Q: What does PBE+U give for zinc manganite (Fddd)?
A: The highest spin magnetic moment among all atomic sites is 3.850 Bohr magnetons.

Task: estimate the PBE+U result for BeVCrO$_{4}$ (P2$_{1}$/c).
Answer: average volume per atom 9.7 Å³/atom

Task: estimate the SCAN result for indium (P6/mmm).
Answer: average volume per atom 26.7 Å³/atom
Measurements on In (I4/mmm) find a volume of 25.49 Å³/atom (diffraction).

Q: What does GGA-PBE give for CrReCo$_{2}$P$_{2}$ (Pmn2$_{1}$)?
A: The average volume per atom is 11.6 Å³/atom.

Q: What does GGA-PBEsol give for Ru$_{2}$Pt (C2/m) (+2.25% [001]/[010] shear strain)?
A: The DOS within ~0.2 eV of E$_{F}$ is 0.940 states/eV per atom, the E$_{strain}$ is 3.175 meV atom⁻¹ and the shear component of the stress tensor is 3.266 GPa.

Task: estimate the r²SCAN+SOC result for L12 TaIr3 (Pm-3m).
Answer: DOS within ~0.2 eV of E$_{F}$ 0.318 states/eV per atom, average Fermi velocity 6.235 10⁵ m/s, Voigt–Reuss–Hill shear modulus 225.1 GPa, Hill-averaged Young's modulus 555.6 GPa, elastic tensor component C$_{11}$ 575.0 GPa and elastic tensor component C$_{12}$ 235.0 GPa

Task: estimate the GFN1-xTB (tight binding) result for In$_{5}$SbAs$_{4}$ (I$\bar{4}$m2) (remark: without LO-TO splitting).
Answer: highest optical phonon frequency at Γ 233 1/cm

Task: estimate the rSCAN result for silicon carbide (P3m1) (remark: doubtful: it includes the strain energy of another functional's geometry).
Answer: formation energy -0.09 eV/atom
In the lab, SiC (cubic, beta, F-43m) shows a formation enthalpy of -65.3 kJ/mol (298.15 K).

Task: estimate the MACE-MPA-0 (machine-learned potential) result for Mo$_{4}$FeSe$_{8}$ (F$\bar{4}$3m).
Answer: bulk modulus B 84 GPa

Q: What does PBE+rVV10L give for HfTaMoSi₆ (#3)?
A: The DOS within ~0.2 eV of E$_{F}$ is 0.286 states/eV per atom.

Q: What does PET-OMAD-S (machine-learned potential) give for RbKBrI (P4/mmm) (ε$_{biax}$ = +3.6% in the (001) plane, all other strains zero)?
A: The E$_{strain}$ is 9.786 meV atom⁻¹ and the mean biaxial stress (tension positive) is 0.921 GPa.

Q: What does GGA-PBE give for rock-salt zirconium nitride (-2.4% [001] uniaxial strain, lateral dimensions fixed)?
A: The mean distance to the closest neighbouring atom is 2.242 Å, the shortest N–X distance (X in the first shell) is 2.242 Å and the maximum distance from N to its first-shell neighbors is 2.297 Å.

Task: estimate the r²SCAN result for body-centered tetragonal tin (I4/mmm).
Answer: average volume per atom 27.1 Å³/atom
In experiments on it, the volume is 29.51 Å³/atom (diffraction).

Q: What does PET-OMat-S (machine-learned potential) give for Ti$_{2}$IrNiSi$_{2}$ (P2$_{1}$/m) ([001] axis strained uniaxially by -1.5%)?
A: The E$_{strain}$ is 2.233 meV atom⁻¹ and the uniaxial stress σ (positive in tension) is -3.372 GPa.

Task: estimate the GGA-PBE result for PdNiV (P4/nmm).
Answer: magnetic moment per atom 0.30 μ_B/atom

Q: What does PBE+D3(BJ) give for CsO$_{3}$Cl (R3m) (under biaxial strain of +0.75% in the (11$\bar{2}$0) plane)?
A: The E$_{strain}$ is 0.214 meV atom⁻¹ and the mean biaxial stress (tension positive) is 0.220 GPa.

Task: estimate the GGA-PBEsol result for Zn$_{2}$SSe (P$\bar{4}$m2) (ε$_{biax}$ = +2.25% in the (001) plane, all other strains zero).
Answer: E$_{strain}$ 8.216 meV atom⁻¹ and mean biaxial stress (tension positive) 3.200 GPa

Q: What does r²SCAN give for BaSbPO$_{2}$ (P4/mmm)?
A: The ρ$_{calc}$ is 5.849 g/cm3, the mean distance to the closest neighbouring atom is 2.389 Å, the lattice parameter a is 4.283 Å, the unit cell dimension c is 4.984 Å and the mean distance between the antimony site and the 4 closest atoms is 2.142 Å.

Q: What does GGA-PBE give for periclase (magnesium oxide) (P = 6 GPa)?
A: The conduction-band effective mass is 0.35 mₑ.

Q: What does SevenNet-0 (machine-learned potential) give for Li$_{2}$CoMn$_{3}$O$_{8}$ (R3m) (under biaxial strain of +0.5% in the (0001) plane)?
A: The average volume per atom is 10.3 Å³/atom.

Q: What does GGA-PBE give for Zn$_{3}$InGaO$_{6}$ (R3m) ([0001] axis strained uniaxially by +2%)?
A: The lattice parameter a is 3.320 Å, the unit cell dimension c is 42.89 Å, the ρ$_{calc}$ is 5.801 g/cm3, the mean distance to the closest neighbouring atom is 2.016 Å, the shortest O–X distance (X in the first shell) is 1.917 Å and the maximum distance from O to its first-shell neighbors is 2.222 Å.

Task: estimate the r²SCAN result for Ge$_{3}$Si$_{7}$ (Imm2) (under biaxial strain of +1.5% in the (001) plane).
Answer: conduction-band effective mass 0.26 mₑ

Q: What does GGA-PBEsol give for Ti$_{4}$CN$_{3}$ (Pmmm) (P = 3 GPa)?
A: The average volume per atom is 9.3 Å³/atom.

Task: estimate the rVV10 result for WMo$_{3}$Te$_{8}$ (Imm2) (ε$_{biax}$ = -2.4% in the (010) plane, all other strains zero).
Answer: mean distance to the closest neighbouring atom 2.748 Å, shortest W–X distance (X in the first shell) 2.750 Å and maximum distance from W to its first-shell neighbors 2.752 Å